Computed values

ScO in P63/mmc; MS-B86bl (remark: doubtful); mean Fermi velocity ⟨v_F⟩: 3.693 10⁵ m/s
B19 TiAu martensite, biaxially strained by +1% in the (001) plane; r2SCAN meta-GGA; mean Fermi velocity ⟨v_F⟩: 3.661 10⁵ m/s; near-E_F spin polarization: 8.02 %; largest on-site spin moment: 1.012 Bohr magnetons; E_strained − E_unstrained: 2.344 meV atom⁻¹; average in-plane normal stress (+ tensile, − compressive): 2.077 GPa; vs experimental value: unstrained TiAu (orthorhombic Pmma): ordered moment = 0.15 μB (for Ti, neutron diffraction)
tetragonal AgGa3 in P4/mmm, no. 123; PBEsol+D3(BJ) (remark: doubtful); mean Fermi velocity ⟨v_F⟩: 10.25 10⁵ m/s
AlGa in P-6m2; HSE06 hybrid DFT (remark: doubtful); mean Fermi velocity ⟨v_F⟩: 18.28 10⁵ m/s
Sr2Sc in I4/mmm; OFR2; mean Fermi velocity ⟨v_F⟩: 1.371 10⁵ m/s
RuPtGa2 in Fm-3m; HSE06 hybrid DFT (remark: doubtful); mean Fermi velocity ⟨v_F⟩: 5.277 10⁵ m/s
hexagonal GaAg3 in P-6m2, no. 187, in the AuAg3 lattice; DFT-LDA (remark: doubtful); mean Fermi velocity ⟨v_F⟩: 11.54 10⁵ m/s
hexagonal BaSbSi in P-6m2, no. 187, in the BaGeSi lattice; SCAN (remark: doubtful); mean Fermi velocity ⟨v_F⟩: 7.905 10⁵ m/s
tetragonal Ca2Pd in I4/mmm, no. 139; DFT (PBEsol); mean Fermi velocity ⟨v_F⟩: 4.624 10⁵ m/s; modulus of rigidity (Hill average): 17.25 GPa; VRH-averaged elastic modulus E: 43.88 GPa; C11: 72.80 GPa; C12: 16.91 GPa; C13: 18.30 GPa
cubic LaPt3 in Pm-3m, no. 221; r2SCAN meta-GGA (remark: doubtful); mean Fermi velocity ⟨v_F⟩: 4.541 10⁵ m/s
cubic ZrAu2Ga in Fm-3m, no. 225, in the ZrCu2Ga lattice; HISS+SOC (remark: doubtful); mean Fermi velocity ⟨v_F⟩: 9.405 10⁵ m/s
BaCuSi2 in R-3m; M06-SX (remark: doubtful); mean Fermi velocity ⟨v_F⟩: 7.824 10⁵ m/s
cubic La3Ge in Pm-3m, no. 221; r2SCAN meta-GGA (remark: doubtful); mean Fermi velocity ⟨v_F⟩: 3.721 10⁵ m/s
cubic ordered ScGa0.5Al0.5 in Fm-3m, no. 225; DFT-LDA (remark: doubtful); mean Fermi velocity ⟨v_F⟩: 3.472 10⁵ m/s
orthorhombic Nb3Pd in Cmmm, no. 65; TPSS; mean Fermi velocity ⟨v_F⟩: 4.491 10⁵ m/s; energy per atom referenced to the Pm-3n structure: -19.99 meV atom⁻¹
WC-type ZrTe; DFT (PBEsol); mean Fermi velocity ⟨v_F⟩: 2.691 10⁵ m/s
Au2AgZn in P4/mmm; HSE06 hybrid DFT (remark: doubtful); mean Fermi velocity ⟨v_F⟩: 11.29 10⁵ m/s
orthorhombic Hf2TaN in Cmmm, no. 65; LDA (VWN) (remark: doubtful); mean Fermi velocity ⟨v_F⟩: 3.875 10⁵ m/s
rhombohedral LaIr in R-3m, no. 166; DFT-LDA (remark: doubtful); mean Fermi velocity ⟨v_F⟩: 2.344 10⁵ m/s
tetragonal Ir2CdAl in P4/mmm, no. 123, in the Ir2ZnAl lattice; WC (remark: doubtful); mean Fermi velocity ⟨v_F⟩: 7.900 10⁵ m/s
orthorhombic Zn3Al in Cmmm, no. 65; r2SCAN+SOC; mean Fermi velocity ⟨v_F⟩: 14.09 10⁵ m/s
CaAg2Sn in Fm-3m; DFT-LDA (remark: doubtful); mean Fermi velocity ⟨v_F⟩: 9.223 10⁵ m/s
tetragonal WAgGa2 in P4/mmm, no. 123; SCAN (remark: doubtful); mean Fermi velocity ⟨v_F⟩: 7.302 10⁵ m/s
Si2GeSn in P3m1; DFT (PBEsol); mean Fermi velocity ⟨v_F⟩: 3.798 10⁵ m/s
tetragonal TaCu2Al in P4/mmm, no. 123, in the TaRh2Al lattice; r2SCAN meta-GGA (remark: doubtful); mean Fermi velocity ⟨v_F⟩: 6.346 10⁵ m/s
tetragonal ZrTiCuIn in P4mm, no. 99; HSE06 hybrid DFT (remark: doubtful); mean Fermi velocity ⟨v_F⟩: 2.965 10⁵ m/s
tetragonal ordered In0.5Ga0.5Te in P4/mmm, no. 123, external pressure of 3 GPa; r2SCAN meta-GGA (remark: doubtful); mean Fermi velocity ⟨v_F⟩: 8.155 10⁵ m/s
ZrGa2Si in P4/mmm; DFT-LDA (remark: doubtful); mean Fermi velocity ⟨v_F⟩: 5.474 10⁵ m/s
tetragonal TiZnIn2 in P4/mmm, no. 123, in the ScZnIn2 lattice; DFT (PBEsol) (remark: doubtful); mean Fermi velocity ⟨v_F⟩: 5.228 10⁵ m/s
tetragonal Cu2GaSi in P4/mmm, no. 123; SCAN+rVV10 (remark: doubtful); mean Fermi velocity ⟨v_F⟩: 9.154 10⁵ m/s
ZrSe in P4/nmm; optB88-vdW (remark: doubtful); mean Fermi velocity ⟨v_F⟩: 2.568 10⁵ m/s
AuCu3-type LaSn3; HISS; mean Fermi velocity ⟨v_F⟩: 7.109 10⁵ m/s